Computed values

PBEsol, harmonic predicts that the barium actinium niobium oxide Ba2AcNbO6 (space group Fm-3m, no. 225) has a minimum PBEsol ω_opt at Γ (< 0 if imaginary) of -171 cm-1, a GGA-PBEsol frequency of the top Gamma-point phonon excluding the LO shift of 800 cm-1, a minimum phonon wavenumber over wave vectors that double the unit cell (DFT-PBEsol, negative when imaginary) of -156 cm-1, a largest imaginary phonon frequency from PBEsol (shown as negative, 0 if none) of -171 cm-1, a maximum lattice vibrational frequency at the PBEsol level of 800 cm-1 and an octahedral rotation mode frequency in PBEsol (negative values denote imaginary frequencies) of -171 cm-1. PBEsol, harmonic gives the potassium barium uranium oxide K4BaU3O12 (space group Im-3m, no. 229) a minimum PBEsol ω_opt at Γ (< 0 if imaginary) of -75 cm-1, a GGA-PBEsol frequency of the top Gamma-point phonon excluding the LO shift of 782 cm-1, a minimum phonon wavenumber over wave vectors that double the unit cell (DFT-PBEsol, negative when imaginary) of -76 cm-1, a largest imaginary phonon frequency from PBEsol (shown as negative, 0 if none) of -76 cm-1 and a maximum lattice vibrational frequency at the PBEsol level of 837 cm-1. PBEsol, harmonic predicts that BaBeSi2O6 (space group P21, no. 4) has a minimum PBEsol ω_opt at Γ (< 0 if imaginary) of 72 cm-1, a GGA-PBEsol frequency of the top Gamma-point phonon excluding the LO shift of 1048 cm-1, a minimum phonon wavenumber over wave vectors that double the unit cell (DFT-PBEsol, negative when imaginary) of 37 cm-1, a largest imaginary phonon frequency from PBEsol (shown as negative, 0 if none) of 0 cm-1, a maximum lattice vibrational frequency at the PBEsol level of 1112 cm-1 and a ⟨ωph⟩ from PBEsol of 488 cm-1. PBEsol, harmonic gives Li2SiF6 (space group P42/m) a minimum PBEsol ω_opt at Γ (< 0 if imaginary) of 38 cm-1, a GGA-PBEsol frequency of the top Gamma-point phonon excluding the LO shift of 817 cm-1, a minimum phonon wavenumber over wave vectors that double the unit cell (DFT-PBEsol, negative when imaginary) of 21 cm-1, a largest imaginary phonon frequency from PBEsol (shown as negative, 0 if none) of 0 cm-1, a maximum lattice vibrational frequency at the PBEsol level of 872 cm-1 and a ⟨ωph⟩ from PBEsol of 364 cm-1. PBEsol, harmonic gives the rubidium silver selenide RbAgSe (space group P63/mmc, no. 194) (element: Ag) a minimum PBEsol ω_opt at Γ (< 0 if imaginary) of 42 cm-1, a GGA-PBEsol frequency of the top Gamma-point phonon excluding the LO shift of 155 cm-1, a minimum phonon wavenumber over wave vectors that double the unit cell (DFT-PBEsol, negative when imaginary) of 26 cm-1, a largest imaginary phonon frequency from PBEsol (shown as negative, 0 if none) of 0 cm-1, a maximum lattice vibrational frequency at the PBEsol level of 190 cm-1 and a ⟨ωph⟩ from PBEsol of 93 cm-1. PBEsol, harmonic predicts that the barium gold selenide BaAu2Se2 (space group I41/amd, no. 141) has a minimum PBEsol ω_opt at Γ (< 0 if imaginary) of 19 cm-1, a GGA-PBEsol frequency of the top Gamma-point phonon excluding the LO shift of 243 cm-1, a minimum phonon wavenumber over wave vectors that double the unit cell (DFT-PBEsol, negative when imaginary) of -11 cm-1, a largest imaginary phonon frequency from PBEsol (shown as negative, 0 if none) of -11 cm-1 and a maximum lattice vibrational frequency at the PBEsol level of 251 cm-1. PBEsol, harmonic gives NaCuO2 (space group Cmcm) a minimum PBEsol ω_opt at Γ (< 0 if imaginary) of 102 cm-1, a GGA-PBEsol frequency of the top Gamma-point phonon excluding the LO shift of 668 cm-1, a minimum phonon wavenumber over wave vectors that double the unit cell (DFT-PBEsol, negative when imaginary) of 44 cm-1, a largest imaginary phonon frequency from PBEsol (shown as negative, 0 if none) of 0 cm-1, a maximum lattice vibrational frequency at the PBEsol level of 723 cm-1 and a ⟨ωph⟩ from PBEsol of 328 cm-1. PBEsol, harmonic gives trigonal lithium hexafluorozirconate a minimum PBEsol ω_opt at Γ (< 0 if imaginary) of 161 cm-1, a GGA-PBEsol frequency of the top Gamma-point phonon excluding the LO shift of 571 cm-1, a minimum phonon wavenumber over wave vectors that double the unit cell (DFT-PBEsol, negative when imaginary) of 78 cm-1, a largest imaginary phonon frequency from PBEsol (shown as negative, 0 if none) of 0 cm-1, a maximum lattice vibrational frequency at the PBEsol level of 620 cm-1 and a ⟨ωph⟩ from PBEsol of 286 cm-1. PBEsol, harmonic gives the beryllium vanadium oxide BeV2O6 (space group I4/mmm, no. 139) a minimum PBEsol ω_opt at Γ (< 0 if imaginary) of 10 cm-1, a GGA-PBEsol frequency of the top Gamma-point phonon excluding the LO shift of 1067 cm-1, a minimum phonon wavenumber over wave vectors that double the unit cell (DFT-PBEsol, negative when imaginary) of 3 cm-1 and a maximum lattice vibrational frequency at the PBEsol level of 1074 cm-1. PBEsol, harmonic predicts that NaLiThN2 (space group P-3m1) has a minimum PBEsol ω_opt at Γ (< 0 if imaginary) of 51 cm-1, a GGA-PBEsol frequency of the top Gamma-point phonon excluding the LO shift of 601 cm-1, a minimum phonon wavenumber over wave vectors that double the unit cell (DFT-PBEsol, negative when imaginary) of 29 cm-1, a largest imaginary phonon frequency from PBEsol (shown as negative, 0 if none) of -17 cm-1 and a maximum lattice vibrational frequency at the PBEsol level of 644 cm-1. PBEsol, harmonic predicts that cadmium diarsenide (space group Pna21, no. 33) has a minimum PBEsol ω_opt at Γ (< 0 if imaginary) of 39 cm-1, a GGA-PBEsol frequency of the top Gamma-point phonon excluding the LO shift of 259 cm-1, a minimum phonon wavenumber over wave vectors that double the unit cell (DFT-PBEsol, negative when imaginary) of 27 cm-1, a largest imaginary phonon frequency from PBEsol (shown as negative, 0 if none) of 0 cm-1, a maximum lattice vibrational frequency at the PBEsol level of 260 cm-1 and a ⟨ωph⟩ from PBEsol of 146 cm-1. PBEsol, harmonic gives BaMg4GeSb2 (space group P4/mmm, no. 123) (element: Ba) a minimum PBEsol ω_opt at Γ (< 0 if imaginary) of 51 cm-1, a GGA-PBEsol frequency of the top Gamma-point phonon excluding the LO shift of 301 cm-1, a minimum phonon wavenumber over wave vectors that double the unit cell (DFT-PBEsol, negative when imaginary) of 24 cm-1, a largest imaginary phonon frequency from PBEsol (shown as negative, 0 if none) of 0 cm-1, a maximum lattice vibrational frequency at the PBEsol level of 313 cm-1 and a ⟨ωph⟩ from PBEsol of 155 cm-1. PBEsol, harmonic predicts that the hafnium zirconium gold boride Hf2Zr3Au3B (space group P63/mcm, no. 193) has a minimum PBEsol ω_opt at Γ (< 0 if imaginary) of 46 cm-1, a GGA-PBEsol frequency of the top Gamma-point phonon excluding the LO shift of 537 cm-1, a minimum phonon wavenumber over wave vectors that double the unit cell (DFT-PBEsol, negative when imaginary) of 44 cm-1, a largest imaginary phonon frequency from PBEsol (shown as negative, 0 if none) of 0 cm-1, a maximum lattice vibrational frequency at the PBEsol level of 539 cm-1 and a ⟨ωph⟩ from PBEsol of 160 cm-1. PBEsol, harmonic predicts that TaSbO3 (space group C2/m, no. 12) has a minimum PBEsol ω_opt at Γ (< 0 if imaginary) of -13 cm-1, a GGA-PBEsol frequency of the top Gamma-point phonon excluding the LO shift of 861 cm-1, a minimum phonon wavenumber over wave vectors that double the unit cell (DFT-PBEsol, negative when imaginary) of -14 cm-1, a largest imaginary phonon frequency from PBEsol (shown as negative, 0 if none) of -14 cm-1 and a maximum lattice vibrational frequency at the PBEsol level of 880 cm-1. PBEsol, harmonic predicts that the rubidium titanium tantalum telluride Rb2TiTaTe6 (space group P-3m1, no. 164) has a minimum PBEsol ω_opt at Γ (< 0 if imaginary) of -40 cm-1, a GGA-PBEsol frequency of the top Gamma-point phonon excluding the LO shift of 236 cm-1, a minimum phonon wavenumber over wave vectors that double the unit cell (DFT-PBEsol, negative when imaginary) of -36 cm-1, a largest imaginary phonon frequency from PBEsol (shown as negative, 0 if none) of -40 cm-1 and a maximum lattice vibrational frequency at the PBEsol level of 236 cm-1. PBEsol, harmonic gives RbNa2Zn3As3 (space group P63/mcm) (element: Na) a minimum PBEsol ω_opt at Γ (< 0 if imaginary) of 25 cm-1, a GGA-PBEsol frequency of the top Gamma-point phonon excluding the LO shift of 269 cm-1, a minimum phonon wavenumber over wave vectors that double the unit cell (DFT-PBEsol, negative when imaginary) of 21 cm-1, a largest imaginary phonon frequency from PBEsol (shown as negative, 0 if none) of 0 cm-1, a maximum lattice vibrational frequency at the PBEsol level of 269 cm-1 and a ⟨ωph⟩ from PBEsol of 128 cm-1. PBEsol, harmonic predicts that CsK2Cd3P3 (space group P-62m) (element: K) has a minimum PBEsol ω_opt at Γ (< 0 if imaginary) of 60 cm-1, a GGA-PBEsol frequency of the top Gamma-point phonon excluding the LO shift of 334 cm-1, a minimum phonon wavenumber over wave vectors that double the unit cell (DFT-PBEsol, negative when imaginary) of 24 cm-1, a largest imaginary phonon frequency from PBEsol (shown as negative, 0 if none) of 0 cm-1, a maximum lattice vibrational frequency at the PBEsol level of 334 cm-1 and a ⟨ωph⟩ from PBEsol of 132 cm-1. PBEsol, harmonic predicts that LaPt2Si2 (space group P4/nmm) has a minimum PBEsol ω_opt at Γ (< 0 if imaginary) of 63 cm-1, a GGA-PBEsol frequency of the top Gamma-point phonon excluding the LO shift of 353 cm-1, a minimum phonon wavenumber over wave vectors that double the unit cell (DFT-PBEsol, negative when imaginary) of 38 cm-1, a largest imaginary phonon frequency from PBEsol (shown as negative, 0 if none) of 0 cm-1, a maximum lattice vibrational frequency at the PBEsol level of 359 cm-1 and a ⟨ωph⟩ from PBEsol of 180 cm-1. PBEsol, harmonic predicts that Th3Pt3Sb4 (space group I-43d) has a minimum PBEsol ω_opt at Γ (< 0 if imaginary) of 66 cm-1, a GGA-PBEsol frequency of the top Gamma-point phonon excluding the LO shift of 173 cm-1, a minimum phonon wavenumber over wave vectors that double the unit cell (DFT-PBEsol, negative when imaginary) of 47 cm-1, a largest imaginary phonon frequency from PBEsol (shown as negative, 0 if none) of 0 cm-1, a maximum lattice vibrational frequency at the PBEsol level of 173 cm-1 and a ⟨ωph⟩ from PBEsol of 111 cm-1. PBEsol, harmonic predicts that LiSi4C2N3 (space group Cmc21) has a minimum PBEsol ω_opt at Γ (< 0 if imaginary) of 242 cm-1, a GGA-PBEsol frequency of the top Gamma-point phonon excluding the LO shift of 1065 cm-1, a minimum phonon wavenumber over wave vectors that double the unit cell (DFT-PBEsol, negative when imaginary) of 107 cm-1, a largest imaginary phonon frequency from PBEsol (shown as negative, 0 if none) of 0 cm-1, a maximum lattice vibrational frequency at the PBEsol level of 1145 cm-1 and a ⟨ωph⟩ from PBEsol of 570 cm-1. PBEsol, harmonic predicts that the barium silver copper sulfide BaAgCuS2 (space group I-4m2, no. 119) (element: Cu) has a minimum PBEsol ω_opt at Γ (< 0 if imaginary) of -50 cm-1, a GGA-PBEsol frequency of the top Gamma-point phonon excluding the LO shift of 279 cm-1, a minimum phonon wavenumber over wave vectors that double the unit cell (DFT-PBEsol, negative when imaginary) of -60 cm-1, a largest imaginary phonon frequency from PBEsol (shown as negative, 0 if none) of -60 cm-1 and a maximum lattice vibrational frequency at the PBEsol level of 289 cm-1. PBEsol, harmonic gives strontium peroxide (space group Pa-3, no. 205) a minimum PBEsol ω_opt at Γ (< 0 if imaginary) of 76 cm-1, a GGA-PBEsol frequency of the top Gamma-point phonon excluding the LO shift of 888 cm-1, a minimum phonon wavenumber over wave vectors that double the unit cell (DFT-PBEsol, negative when imaginary) of -93 cm-1, a largest imaginary phonon frequency from PBEsol (shown as negative, 0 if none) of -93 cm-1 and a maximum lattice vibrational frequency at the PBEsol level of 888 cm-1. Experimentally, SrO2 (I4/mmm) has a highest zone-centre phonon of 865 cm⁻¹ (powder, Raman). PBEsol, harmonic predicts that the cadmium beryllium sulfide Cd3BeS4 (space group P63mc, no. 186) has a minimum PBEsol ω_opt at Γ (< 0 if imaginary) of 41 cm-1, a GGA-PBEsol frequency of the top Gamma-point phonon excluding the LO shift of 527 cm-1, a minimum phonon wavenumber over wave vectors that double the unit cell (DFT-PBEsol, negative when imaginary) of 37 cm-1, a largest imaginary phonon frequency from PBEsol (shown as negative, 0 if none) of 0 cm-1, a maximum lattice vibrational frequency at the PBEsol level of 544 cm-1 and a ⟨ωph⟩ from PBEsol of 223 cm-1.